Simulation summary

## SrCaMgGa7 (P-4m2), SL with (m, n) = (2, 2)
PET-OMat-S (machine-learned potential) results
modulus of rigidity (Hill average): 24.07 GPa
Young's modulus (Voigt–Reuss–Hill average): 61.58 GPa
elastic constant C11: 74.31 GPa
elastic constant C12: 36.03 GPa
elastic constant C13: 25.55 GPa
elastic constant C33: 95.48 GPa

## NbVCr4 (F-43m), SL with (m, n) = (1, 1)
r2SCAN results
volume per atom: 13.0 A^3/atom

## MgCdScN (P2/m), 1 + 1 superlattice
r2SCAN results
mean separation ⟨d⟩ between magnesium and its 3 closest neighbors: 2.105 Å
mean separation ⟨d⟩ between cadmium and its 3 closest neighbors: 2.370 Å

## CdSc2O (R-3m)
HSE06 results
volume per atom: 16.7 A^3/atom

## tin monoxide (Pmn21)
r²SCAN+rVV10 results
volume per atom: 18.9 A^3/atom
lab value: SnO (P4/nmm): volume = 17.48 Å³/atom (diffraction)

## Ba3PtPd8 (R-3m)
MS1 results
remark: doubtful: it includes the strain energy of another functional's geometry
ΔHf: -0.49 eV per atom

## Y2Ir3Ga (R-3m)
r²SCAN+SOC results
calculated band gap: 0.00 eV

## strontium carbide (C2/m)
HSE06 results
mean separation ⟨d⟩ between strontium and its 9 closest neighbors: 2.907 Å

## Sc2Al (P63/mmc)
rVV10 results
electronic density of states near the Fermi level (within about 0.4 eV): 1.153 states/eV per atom

## Co2Ni2In2BiSb (Pm), SL with (m, n) = (1, 1)
r2SCAN results
volume per atom: 17.4 A^3/atom

## La2AgAuIn6 (P4mm), SL with (m, n) = (1, 1)
PET-OMAD-S (machine-learned potential) results
bulk modulus B0: 63 GPa

## Cr4Ga (I4/m)
PET-OMat-S (machine-learned potential) results
volume per atom: 12.0 A^3/atom

## AuCu3 (I4/mmm)
PET-OMat-S (machine-learned potential) results
volume per atom: 13.4 A^3/atom
lab value: AuCu3 (Pm-3m): volume = 13.08 Å³/atom (diffraction)

## Co2PtPdCuSi (Pmm2), SL with (m, n) = (1, 1)
PBEsol results
density: 10.18 g/cc
mean nearest-neighbour distance: 2.360 Å
unit-cell edge length a: 3.848 Å
cell length b: 3.895 Å
unit-cell edge length c: 5.561 Å
mean separation ⟨d⟩ between silicon and its 8 closest neighbors: 2.354 Å

## Ta5VAu2 (P-4m2)
r2SCAN results
electronic density of states near the Fermi level (within about 0.4 eV): 0.911 states/eV per atom
spin polarisation of the electronic states near the Fermi level: 15.40 %
maximum spin magnetic moment on a single atom: 1.485 μB

## Hf3Zr3Pt4Ni2 (Pm), 1 + 1 superlattice
r2SCAN results
electronic density of states near the Fermi level (within about 0.4 eV): 0.662 states/eV per atom

## Fe6ScAlN (P4/mmm), 2 + 2 superlattice
r2SCAN results
electronic density of states near the Fermi level (within about 0.4 eV): 0.731 states/eV per atom
spin polarisation of the electronic states near the Fermi level: -45.44 %
maximum spin magnetic moment on a single atom: 2.643 μB

## MnFeW2P4 (P-3m1), 1 + 1 superlattice
PBEsol results
ΔHf: -0.57 eV per atom

## ScHfN2 (P4/mmm)
PET-OMAD-S (machine-learned potential) results
volume per atom: 11.2 A^3/atom

## Ca2Sn4Se3S3 (P2/m), SL with (m, n) = (1, 1)
HSE06 results
density: 4.740 g/cc
mean nearest-neighbour distance: 2.940 Å
unit-cell edge length a: 7.235 Å
cell length b: 4.176 Å
unit-cell edge length c: 10.30 Å
conventional-cell β: 90.01 deg

## CoRhIn4 (Pmmm), SL with (m, n) = (1, 1)
vdW-DF-cx results
calculated band gap: 0.00 eV

## W2CoIr (Pmma), 1 + 1 superlattice
LDA results
electronic density of states near the Fermi level (within about 0.4 eV): 0.832 states/eV per atom

## KRbEu2O4 (P2/m), 1 + 1 superlattice
MACE-MPA-0 (machine-learned potential) results
bulk modulus B0: 66 GPa

## lead diselenide (Pnnm)
QSGW results
calculated band gap: 1.15 eV